Calculated properties

crystal & space group & system & functional & remark & result & experiment \\
\hline
cubic Laves phase Ir2Th(100) slab & - & - & r²SCAN & - & surface energy 1.71 J/m2 & - \\
monoclinic Cs3TeI(001) slab & P2_1/m, no. 11 & - & r2SCAN+rVV10 & - & ionization potential 3.24 eV & - \\
tetragonal Pd8Ca2As & P4/mmm, no. 123 & compare: mixture & PBE against the same mixture & - & energy in PBE above the mixture of its competing phases 35 meV per atom & - \\
CsCl-type FeV & - & - & r2SCAN+rVV10 & - & volume 12.4 Å³/atom & volume 12.32 Å³/atom (diffraction) \\
Bi2CdO6 & P-31m & - & r²SCAN & - & formation energy -0.96 eV/atom & - \\
AcPdBi & P63/mmc & - & r²SCAN & - & formation energy -1.03 eV/atom & - \\
silver containing trace tin at 110 °C & - & - & LDA & - & solute's relaxation volume 5.85 Å³; attempt frequency 2.29 THz; activation energy of the solute's diffusion 1.66 eV; log10 of the solute's D in cm²/s -23.74 & - \\
Na3ScBr6 & C2 & - & r2SCAN+rVV10 & - & volume 28.6 Å³/atom & Na3ScBr6 (P-31c): volume 29.78 Å³/atom (diffraction) \\
trigonal Be2EuAs2 & P-3m1, no. 164 & - & r2SCAN+rVV10 & - & formation energy -0.77 eV/atom & - \\
orthorhombic ZrSrO3 & Pnma, no. 62 & - & r2SCAN+rVV10 & - & formation energy -3.54 eV/atom & formation enthalpy -1778.2 kJ/mol, or -3.686 eV/atom (298 K) \\
Si: silicon with 1 C, 1 O, 1 Si and 1 H added, structure 08048a & - & - & PBEsol & - & energy from the start -0.07 eV & - \\
Si(C(C(F)(F)F)(C(F)(F)F)C(F)(F)F)Cl3, 300 °C & - & - & B3LYP-D3(BJ) energies with OrbMol vibrations in transition-state theory and a hole-coating simulation & - & log10 of the slower surface's coated share -4.28 & - \\
tetragonal CaBaSb(001) slab & I4/mmm, no. 139 & - & r2SCAN+rVV10 & - & surface energy 0.39 J/m2 & - \\
homoepitaxial growth of Rh on Rh(100) at 670 K with a flux of 0.5 ML s⁻¹ & - & - & PBE barriers and bonds in kinetic Monte Carlo & - & log10 of the islands per cm² 12.32; seed left bare at 1 ML 7.09 % & - \\
orthorhombic NiSi2(010) slab & Pnnm, no. 58 & no spin & r²SCAN & - & surface energy 1.15 J/m2 & - \\
tetragonal AlLiTe2 & P-4m2, no. 115 & - & r2SCAN+rVV10 & - & volume 29.3 Å³/atom & - \\
tetragonal PtCs & P4/mmm, no. 123 & no spin & PBE & - & theoretical band gap 0.00 eV & - \\
pyrite FeS2 & Pa-3, no. 205 & - & r2SCAN+rVV10 & - & density 5.10 g/cm³; energy above competing phases 7 meV/atom; cohesive energy 4.26 eV/atom & density 5010 kg/m³ (pyrite), cohesive energy 3.92 eV per atom (pyrite) \\
tetragonal PtLaP(110) slab & I4_1md, no. 109 & - & r2SCAN+rVV10 & - & surface energy 1.39 J/m2 & - \\
TaWB6 & R3m & - & r²SCAN & - & formation energy -0.41 eV/atom & - \\
Pu2Ni2Sn & P4/mbm & - & r²SCAN & - & formation energy -0.40 eV/atom & - \\
rhombohedral SmNa3Br6 & R-3, no. 148 & - & r2SCAN+rVV10 & 4f levels left out & theoretical band gap 4.84 eV & - \\
BiCl3 & P-3 & - & HSE06+D3 & - & theoretical least direct gap 4.90 eV; density 5.00 g/cm³ & BiCl3 (phase not stated): density 4.75 g/cm³ (298 K) \\
orthorhombic Re4LaSi2 & Cmmm, no. 65 & - & PBE & - & density 12.67 g/cm³; energy above competing phases -35 meV/atom; cohesive energy 6.81 eV/atom; states at Fermi level 0.71 per eV per atom & - \\
tetragonal AgYBa2Si2 & P-4m2, no. 115 & - & r2SCAN+rVV10 & - & density 5.06 g/cm³; cohesive energy 4.13 eV/atom; states at Fermi level 0.053 per eV per atom & - \\
A-type Sm2O3 & - & - & r²SCAN & 4f moments left out & magnetic moment 0.00 μB/atom & - \\
SmNi2Si2 & I4/mmm & - & PBEsol & - & formation energy -0.90 eV/atom & - \\
HfIr2Pt & P-3m1 & - & r²SCAN & - & volume 15.5 Å³/atom & - \\
tetragonal NbSBr & I-4m2, no. 119 & - & r²SCAN & - & largest atomic moment 0.28 μB; magnetisation 0.00 T; lead of parallel spins over the best other order -2.8 meV per magnetic atom & - \\
CdI2-type MgI2 & P-3m1 & - & HSE06+D3 & - & volume 32.3 Å³/atom & volume 34.18 Å³/atom (150 K, diffraction) \\
Ta2Be & I4/mcm & - & r²SCAN & - & volume 14.8 Å³/atom & - \\
MgGaF3 & Pm-3m & - & r²SCAN & - & formation energy -2.88 eV/atom & - \\